{"formula": "ordered Hf0.5Ti0.5O2", "sg": "P2/c, no. 13", "xc": "DFT (r2SCAN)", "static dielectric constant": 37.5, "experiment": "Hf0.5Ti0.5O2 (alloy, Pbcn): static permittivity = 33 (293 K, dielectric measurement at 1 kHz)"}
{"formula": "chalcopyrite-type zinc germanium phosphide", "xc": "r2SCANh", "static dielectric constant": 11.4, "experiment": "static permittivity = 11.48 (chalcopyrite)"}
{"formula": "Ti2PoO6", "sg": "P-1, no. 2", "xc": "hybrid DFT (HSE06)", "static dielectric constant": 51.6}
{"formula": "silica (SiO2)", "sg": "C2, no. 5", "xc": "DFT (r2SCAN)", "static dielectric constant": 3.8, "experiment": "SiO2 (amorphous, fused quartz): static permittivity = 3.9 (at 1 MHz)"}
{"formula": "InNbO3", "sg": "R-3, no. 148", "xc": "r2SCANh", "static dielectric constant": 22.5}
{"formula": "Ga4SiTe4", "sg": "I-4, no. 82", "xc": "HSEsol", "static dielectric constant": 12.2}
{"formula": "nickel metavanadate (NiV2O6)", "sg": "P21/c, no. 14", "xc": "r2SCAN+U, with HSE06's ε∞", "static dielectric constant": 23.4}
{"formula": "CsCN3", "sg": "P-1, no. 2", "xc": "hybrid DFT (HSE06)", "static dielectric constant": 5.1}
{"formula": "Be2Ga2O5", "sg": "Ima2, no. 46", "xc": "DFT (r2SCAN)", "static dielectric constant": 14.1}
{"formula": "fergusonite yttrium niobate", "xc": "DFT (r2SCAN)", "static dielectric constant": 19.6}
{"formula": "PZT 75/25 (Pb4Zr3TiO12)", "sg": "Pm, no. 6", "xc": "r2SCANh", "static dielectric constant": 62.1, "experiment": "PbZr0.75Ti0.25O3 (alloy): static permittivity = 380 (ceramic, doped with 1 mol% Nb2O5)"}
{"formula": "scheelite-type cesium perrhenate", "xc": "r2SCANh", "static dielectric constant": 4.9}
{"formula": "LaZrNbO6", "sg": "P312, no. 149", "xc": "PBE0", "static dielectric constant": 29.9}
{"formula": "calcite lutetium borate", "sg": "R-3c, no. 167", "xc": "PBE0", "static dielectric constant": 11.1}
{"formula": "MgSi2O5", "sg": "P2/c, no. 13", "xc": "DFT (r2SCAN)", "static dielectric constant": 4.2}
{"formula": "Pb2Te3", "sg": "C2/c", "xc": "r2SCAN+rVV10", "static dielectric constant": 77.3}
{"formula": "triclinic iron vanadate", "sg": "P-1, no. 2", "xc": "r2SCAN+U, with HSE06's ε∞", "static dielectric constant": 13.4}
{"formula": "Hf2TiNb3O9N3", "sg": "P21", "xc": "hybrid DFT (HSE06)", "static dielectric constant": 30.8}
{"formula": "Na3Ag2AuS3", "sg": "Cmcm, no. 63", "xc": "DFT (r2SCAN)", "static dielectric constant": 7.0}
{"formula": "LiRuO3", "sg": "R3c, no. 161", "xc": "r2SCAN, with HSE06's ε∞", "static dielectric constant": 72.3}
{"formula": "NaCaBr3Cl2", "sg": "Pnma, no. 62", "xc": "DFT (r2SCAN)", "static dielectric constant": 12.0}
{"formula": "lutetium tungstate (Lu2W3O12)", "sg": "Ia-3d, no. 230", "xc": "r2SCANh", "static dielectric constant": 7.0}
{"formula": "alpha-aluminum fluoride", "xc": "DFT (r2SCAN)", "static dielectric constant": 4.8, "experiment": "static permittivity = 6"}
{"formula": "ferric titanate (Fe2TiO5)", "sg": "Cmc21, no. 36", "xc": "r2SCAN+U, with HSE06's ε∞", "static dielectric constant": 20.3}